{"formula": "orthorhombic GeSe", "case": "2D form, 1 layer", "xc": "rev-vdW-DF2", "ionization potential (IP) [eV]": 4.7, "measured": "GeSe (orthorhombic layered, Pnma): ionisation energy = 5.48 eV (XPS)"}
{"formula": "Na₂MnCl₄ (010) surface", "sg": "Pbam, No. 55", "case": "17.6 Å film", "xc": "DFT-PBEsol", "highest spin magnetic moment among all atomic sites [μB]": 4.276}
{"formula": "Rb₂K₂Al₃GaH₁₆", "sg": "C2/m, No. 12", "xc": "DFT-PBEsol", "remark": "doubtful: the cell and its end members may not have kept one structure", "ΔE_mix vs. Cmmm RbKAl₂H₈ and Cmmm RbKGa₂H₈ [meV/atom]": 1.946}
{"formula": "TaSiC2", "sg": "P63mc", "case": "(10-10) surface, 11.1 Å film", "xc": "DFT-PBEsol", "N(E) within ~0.2 eV of E_F [states/eV per atom]": 0.286}
{"formula": "GaInO3", "sg": "R-3", "case": "(0001) surface, 14.1 Å film", "xc": "DFT-PBEsol", "ionization potential (IP) [eV]": 6.2}
{"formula": "WTiO₄", "sg": "Cmmm, No. 65", "xc": "DFT-PBE", "cell parameter a [Å]": 6.682, "lattice parameter b [Å]": 6.920, "c lattice constant [Å]": 2.872, "D_calc [g cm⁻³]": 7.395, "nearest-neighbor distance averaged over all atoms [Å]": 1.990, "smallest interatomic separation [Å]": 1.969}
{"formula": "NaH", "sg": "Fm-3m", "xc": "rev-vdW-DF2", "VRH shear modulus G [GPa]": 25.00, "Hill Young's modulus E_H [GPa]": 57.95, "elastic stiffness coefficient c11 [GPa]": 58.40, "elastic stiffness coefficient c12 [GPa]": 13.27, "elastic stiffness coefficient c44 [GPa]": 26.77, "Poisson's ratio (Voigt–Reuss–Hill average)": 0.159}
{"formula": "diopside (CaMgSi2O6)", "sg": "C2/c", "case": "Cu substituting for Mg, 1 in 4", "xc": "DFT-PBEsol", "substitution energy [eV]": 5.6}